Simulation summary

Sm2O2Se (space group P-3m1, trigonal) / HSE06 hybrid DFT / maximum local spin moment 4.893 μ_B
C3H3N3S3 (space group P-1), at 1 GPa / CHGNet 0.3.0+D3(BJ) (machine-learned potential) / cell volume per atom 11.3 Å³/atom; vs observed: C3H3N3S3 (P-1) at ambient pressure: volume = 13.54 Å³/atom (173 K, diffraction)
HfCrCN (space group I-4m2, tetragonal) / r²SCAN+rVV10 / density of states N(E) averaged over approximately EF ± 0.4 eV 0.242 states/eV per atom / near-EF spin polarization 41.76 % / maximum local spin moment 2.553 μ_B
Mg2HgCdSe4 (space group P3) / PBEsol+D3(BJ) / calculated E_gap 0.85 eV
Pb4MgSSe4 (space group I4/m, tetragonal), at a pressure of 6 GPa / r2SCAN meta-GGA / cell volume per atom 24.9 Å³/atom
VMo2Si2 (space group P4/mbm, tetragonal) / DFT (PBEsol) / calculated E_gap 0.00 eV
InBa2O4 (space group I4/mmm, tetragonal) / r²SCAN+D4 / enthalpy of formation -2.31 eV/atom
In5Rh4Fe (space group P4/mmm, tetragonal) / MACE-MPA-0 (machine-learned potential) / isotropic shear modulus μ (Hill approximation) 42.60 GPa / modulus of elasticity (Hill average) 115.3 GPa / elastic constant C11 157.0 GPa / elastic constant C12 119.9 GPa / elastic constant C13 118.4 GPa / elastic constant C33 151.8 GPa